With r2SCAN meta-GGA, we obtain for Ti48PS24 [P2/m] (ISPIN = 1) a formation energy of -1.21 eV/atom.

Calculations on Sc3SnO [P4/mbm] with r²SCAN+rVV10 yield a formation energy of -1.68 eV/atom.

With r2SCAN meta-GGA, we obtain for Ca16Sn15AsO48 [P-1] a formation energy of -2.46 eV/atom.

With r2SCAN meta-GGA, we obtain for barite-type PbSO4 a formation energy of -1.59 eV/atom. In experiments on it, the formation enthalpy is -920 kJ/mol (orthorhombic).

Calculations on MgIrSn [Pnma] with r2SCAN meta-GGA yield a formation energy of -0.41 eV/atom.

Calculations on CaAs2P [P-1] with r²SCAN+rVV10 yield a formation energy of -0.69 eV/atom.

Calculations on Ni5MnO4(BO3)2 [Pnma] with r²SCAN+U yield a formation energy of -1.79 eV/atom.

With HSEsol, we obtain for double perovskite Cs2AgScBr6 a formation energy of -1.70 eV/atom.

With r²SCANh, we obtain for ScGa11Al4P16 [I-42m] a formation energy of -0.62 eV/atom.

With r2SCAN meta-GGA, we obtain for Cu4MnTe4 [I-42m] a formation energy of -0.19 eV/atom.

Calculations on AlSe [R-3m] with vdW-DF3-opt2 yield a formation energy of -0.72 eV/atom.

Calculations on Ca16ON8F7 [P-1] with HSE06 hybrid DFT yield a formation energy of -2.00 eV/atom.

Calculations on YOs2Si2 [I4/mmm] with r2SCAN meta-GGA yield a formation energy of -0.79 eV/atom.

Calculations on Ag16Sn7WSe16S8 [Pm] with r²SCAN+rVV10 yield a formation energy of -0.24 eV/atom.

Calculations on beta-B2O3 [Cmc21] with r2SCAN meta-GGA yield a formation energy of -2.53 eV/atom. Experimentally, B2O3 (phase not stated) has a formation enthalpy of -302 kcal/mol (298 K, crystalline).

Calculations on L12-ordered CoPt3 with r2SCAN meta-GGA yield a formation energy of -0.13 eV/atom.

With r2SCAN meta-GGA, we obtain for MgNb2O6 [C2/m] a formation energy of -2.92 eV/atom. As measured, MgNb2O6 (Pbcn) has a formation enthalpy of -2576 kJ/mol (powder, DSC heat of reaction of MgO with Nb2O5).

Calculations on KCd(CO3)F [P-6c2] with r²SCAN+rVV10 yield a formation energy of -1.97 eV/atom.

Calculations on YCuSi2 [Cmcm] with r2SCAN meta-GGA yield a formation energy of -0.62 eV/atom.

With r²SCANh, we obtain for GeV4Se8 [I-4m2] a formation energy of -0.96 eV/atom.

Calculations on Ba5Nb2O10 [Cmc21] with r2SCAN meta-GGA yield a formation energy of -3.09 eV/atom.

With r2SCAN meta-GGA, we obtain for HfSi [Cmcm] a formation energy of -0.85 eV/atom. Experimentally, HfSi (Pnma) has a formation enthalpy of -142 kJ/mol (298 K).

Calculations on rhombohedral CuScO2 with r2SCAN meta-GGA yield a formation energy of -2.60 eV/atom.

Calculations on PtAlSi [F-43m] with r2SCAN meta-GGA yield a formation energy of -0.80 eV/atom.

Calculations on Pb16Zr12Ti3RuO48 [P1] with r2SCAN meta-GGA yield a formation energy of -2.57 eV/atom.

With r²SCAN+rVV10, we obtain for ScZr2Sb [I-4] a formation energy of -0.62 eV/atom.

With r2SCAN meta-GGA, we obtain for Ni6ZnGa8 [R-3] a formation energy of -0.41 eV/atom.

Calculations on NaErS2 [I41/amd] with r²SCAN+rVV10 yield a formation energy of -2.13 eV/atom.

With r²SCAN+rVV10, we obtain for KTlCO3 [C2/c] a formation energy of -1.59 eV/atom.

With r²SCAN+U, we obtain for cubic SrTiO3 [Pm-3m] a formation energy of -3.46 eV/atom. In experiments on it, the formation enthalpy is -1671 kJ/mol (298 K, Kubaschewski's thermochemical tables).

Calculations on pyroxene CaCoGe2O6 with r²SCAN+U yield a formation energy of -2.16 eV/atom.

Calculations on Ti24Ge8C16O [P-6m2] (ISPIN = 1) with r2SCAN meta-GGA yield a formation energy of -0.96 eV/atom.